Sc2Be2C2S in P63/mmc was studied in HSE06 hybrid DFT, where its computed minimum direct band gap equals 2.29 eV.

MnTeCl6 in Pnn2 was studied in r²SCAN+rVV10, where its bulk modulus K equals 27 GPa.

Nb2CoPd9 in I4/mmm was studied in r2SCAN meta-GGA, where its bulk modulus K equals 199 GPa.

zinc sulfide in R3m (no spin) was studied in r²SCAN+rVV10, where its volume equals 17.5 Å³ per atom. In the lab, ZnS (10-layer polytype, P63mc) shows a volume of 19.76 Å³/atom (diffraction).

CaMn4C3 in P4/mmm was studied in DFT (PBEsol), where its volumetric mass density equals 5.66 g/cc, its decomposition energy ΔEd (compound minus competing phases) equals 138 meV/atom and its DOS(EF) equals 0.70 per eV per atom.

Within r2SCAN meta-GGA, Ca2NF in R-3m is found to have a formation energy per atom of -2.26 eV atom⁻¹.

Cu3Co4O7 in P3m1 was studied in r²SCAN+U, where its total magnetic moment per atom equals 0.00 μB/atom.

Within r²SCANh, lithium aluminum hydride in P21/c is found to have a H2 release energy of 0.25 eV per molecule and a first-stage gravimetric H2 release capacity of 5.31 %.

(ClF6)(BF4) in P4/n was studied in diffusion Monte Carlo on cohesion (with LDA's fixed nodes), where its DMC cohesive energy equals 2.57 eV atom⁻¹.

Within r2SCAN meta-GGA, CaAgTe2 in P21/c is found to have a total magnetic moment per atom of 0.00 μB/atom.

ferric oxide in I41/amd was studied in r²SCAN+U, where its total magnetic moment per atom equals 1.00 μB/atom. As measured, Fe2O3 (γ, Fd-3m) has a saturation moment per atom of 0.49 μB (approximate).

Within r2SCAN meta-GGA, Ru35BeO2 in P3m1 is found to have a total magnetic moment per atom of 0.00 μB/atom.

A15 Nb3Te was studied in r2SCAN meta-GGA, where its computed electronic band gap equals 0.00 eV. In experiments on Nb3Te (Pm-3n), the band gap is 0 eV (A15, a metal, no gap).

GaZr2MoN5 in P1 was studied in r2SCAN meta-GGA, where its volumetric mass density equals 6.26 g/cc, its decomposition energy ΔEd (compound minus competing phases) equals 33 meV/atom and its DOS(EF) equals 0.06 per eV per atom.

the (010) Ca3TbAlTi3O12 surface in Pc was studied in r2SCAN meta-GGA, where its specific surface energy equals 1.26 J/m^2.

Ni3GaP3 in I4/mmm was studied in r²SCAN+rVV10, where its volumetric mass density equals 5.73 g/cc, its decomposition energy ΔEd (compound minus competing phases) equals 264 meV/atom, its cohesive energy equals 4.31 eV atom⁻¹ and its DOS(EF) equals 0.54 per eV per atom.